DFT results

[r²SCAN] SiS2 [P42/nmc]: volume = 21.9 Å³ per atom [experiment: SiS2 (I-42d): volume 21.34 Å³/atom (diffraction)]
[r²SCAN] Zr8Hf4C8S5 [R3m, #160]: volume = 15.1 Å³ per atom
[HSEsol] thallium gallium titanium oxide Tl9GaTi3O12 [P1, #1]: volume = 18.8 Å³ per atom
[r²SCAN] Pd-Cd-Al compound Pd2Cd2Al [I4/mmm, #139]: volume = 16.6 Å³ per atom
[HSE06+D3] calcium indium selenide CaIn2Se4 [Cccm, #66]: volume = 26.1 Å³ per atom
[r²SCAN] HfTaB2C [R-3m]: volume = 10.3 Å³ per atom
[r²SCAN] Y2Sc2Zr3Ta4C8 [C2/m]: volume = 15.4 Å³ per atom
[r²SCAN] Th-Ga compound ThGa4 [P6/mmm, #191]: volume = 21.7 Å³ per atom
[r²SCAN] cesium sodium yttrium iodide Cs2NaYI6 [P2_1/c, #14]: volume = 45.8 Å³ per atom
[r²SCAN] LiSr3AlSb2Se2 [P2/m]: volume = 29.3 Å³ per atom
[r²SCAN+rVV10] hafnium rhenium nitride Hf2ReN5 [Pnnm, #58]: volume = 15.6 Å³ per atom
[r²SCAN+rVV10] In2Se3 (indium(III) selenide) [Cm, #8]: volume = 26.8 Å³ per atom [experiment: In2Se3 (R-3m): volume 27.85 Å³/atom (diffraction)]
[r²SCAN] ZnCdSi2P4 [Pc, #7]: volume = 20.1 Å³ per atom
[PBEsol] Mg-Re-Al compound MgRe2Al [P4mm, #99]: volume = 15.1 Å³ per atom
[r²SCAN] KPb3SnV3O12 [P-3]: volume = 16.6 Å³ per atom
[r²SCAN+rVV10] silver zinc gallium selenide AgZnGaSe3 [Cm, #8]: volume = 23.8 Å³ per atom